Computed values

| formula | space group | system | method | remark | result | measured |
|---|---|---|---|---|---|---|
| ordered Ga<sub>0.5</sub>Al<sub>0.5</sub>N | R3m | +3% (0001) biaxial strain | r²SCAN | - | frequency of the lowest Γ-point optical mode (negative values denote imaginary frequencies) 189.1 1/cm | - |
| In<sub>2</sub>GaN<sub>3</sub> | Imm2 | - | revPBE | doubtful: it includes the strain energy of another functional's geometry | formation energy per atom 0.1 eV per atom | - |
| TaSiC2 | P3m1 | +1% biaxial strain in the (0001) plane | GGA-PBEsol | - | mean density of states in a window of roughly ±0.4 eV centred on E<sub>F</sub> 0.296 states/eV per atom; E<sub>strain</sub> 2.473 meV atom⁻¹; average in-plane stress (tensile positive) 3.706 GPa | - |
| SrCr<sub>2</sub>SnO<sub>6</sub> | Amm2 | - | r²SCAN | - | magnetic moment per atom 0.5 Bohr magnetons per atom | - |
| Mo12Pt2AgAl | P2/m | - | LAK | - | mean density of states in a window of roughly ±0.4 eV centred on E<sub>F</sub> 0.795 states/eV per atom | - |
| tin monoxide (SnO) | - | free-standing 2D crystal | HSE | - | electron affinity (EA) 2.7 eV | - |
| cubic double perovskite strontium chromium rhenium oxide | - | - | GGA-PBEsol | doubtful | cell volume per atom 12 Å^3/atom | - |
| PbSnSSe | R3m | - | PET-OMAD-S (machine-learned potential) | - | formation energy per atom -0.5 eV per atom | - |
| ordered Ge<sub>0.25</sub>Si<sub>0.75</sub> | R3m | +2% (0001) biaxial strain | PET-OMat-S (machine-learned potential) | without LO-TO splitting | top zone-centre optical mode 468 1/cm | Ge0.25Si0.75 (diamond-type random alloy, Fd-3m): highest zone-centre phonon = 502 cm⁻¹ (film, 300 K, Raman scattering) |
| rock-salt CrN | Fm-3m | - | GGA-PBEsol | not the ground state | mean density of states in a window of roughly ±0.2 eV centred on E<sub>F</sub> 1.198 states/eV per atom; Fermi velocity averaged over the Fermi surface 2.441 10⁵ m/s; spin polarization P close to the Fermi level 58.99 %; Hill-averaged shear modulus G<sub>H</sub> 94.68 GPa; aggregate Young's modulus Y (VRH) 244.0 GPa; C11 417.8 GPa | Young's modulus = 400 GPa (298 K); CrN (Fm-3m): C11 = 540 GPa (film, X-ray diffraction strain analysis of a polycrystalline coating) |
| Ga<sub>2</sub>Al<sub>4</sub>AsPSb<sub>4</sub> | P3m1 | -2.4% (0001) biaxial strain | PBE0@PBE | - | theoretical lowest direct band-gap energy E<sub>dir</sub> 1.427 eV | - |
| GeZnO<sub>2</sub> | P3m1 | - | r²SCAN | doubtful: the gap is so narrow that the bands may be inverted | hole conductivity effective mass (directional harmonic mean) 0.842 m0 | - |
| SrNiSe<sub>2</sub>O<sub>6</sub> | C2/c | - | PBE+U | - | magnetic moment per atom 0.2 Bohr magnetons per atom | - |
| C | Fd-3m | - | revTPSS | - | cell volume per atom 6 Å^3/atom | volume = 5.67 Å³/atom (303 K, diffraction) |
| ditantalum boride (Ta<sub>2</sub>B) | I4/mcm | - | GGA-PBEsol | - | theoretical band-gap energy 0.0 eV | band gap = 0 eV (C16 (Al2Cu type), a metal, no gap) |
| GeSi5N8 | R-3m | at 6 GPa | HSE06@PBE | - | theoretical band-gap energy 3.8 eV | - |
| CoNiGe<sub>2</sub> | Pmc2<sub>1</sub> | - | LDA | - | mean density of states in a window of roughly ±0.2 eV centred on E<sub>F</sub> 0.387 states/eV per atom | - |
| HfSiCSn | P3m1 | - | r²SCAN | - | cell volume per atom 19 Å^3/atom | - |
| CoNi<sub>2</sub>Cu | R3m | +2.4% uniaxial strain parallel to [11-20] | r²SCAN+rVV10 | - | mean density of states in a window of roughly ±0.2 eV centred on E<sub>F</sub> 1.004 states/eV per atom; Fermi velocity averaged over the Fermi surface 3.058 10⁵ m/s; spin polarization P close to the Fermi level -70.85 %; largest local spin magnetic moment μ<sub>spin</sub> 1.960 Bohr magnetons | - |
| BaSiN<sub>2</sub> | Cmce | +2% uniaxial strain parallel to [010] | GGA-PBE | - | theoretical lowest direct band-gap energy E<sub>dir</sub> 2.937 eV | unstrained BaSiN2 (Cmce): optical gap = 4.1 eV (roughly, at an unstated temperature) |
| ordered Cd<sub>0.5</sub>Zn<sub>0.5</sub>Se<sub>0.5</sub>Te<sub>0.5</sub> | R3m | -1.6% (0001) biaxial strain | Stillinger-Weber (force field) | - | cell volume per atom 27 Å^3/atom | - |
| W2SSe2Te | P3m1 | P3m1 order with 17% unlike pairs | r²SCAN+D3(BJ) | - | cell volume per atom 21 Å^3/atom | - |
| ordered MoS<sub>0.5</sub>Se<sub>1.5</sub> | Pmn2<sub>1</sub> | -0.8% (001) biaxial strain | r²SCAN+rVV10 | - | theoretical band-gap energy 1.0 eV | - |
| FeNi2O4 | Fd-3m | +1.6% biaxial strain in the (001) plane | PET-OMAD-S (machine-learned potential) | - | cell volume per atom 9 Å^3/atom | - |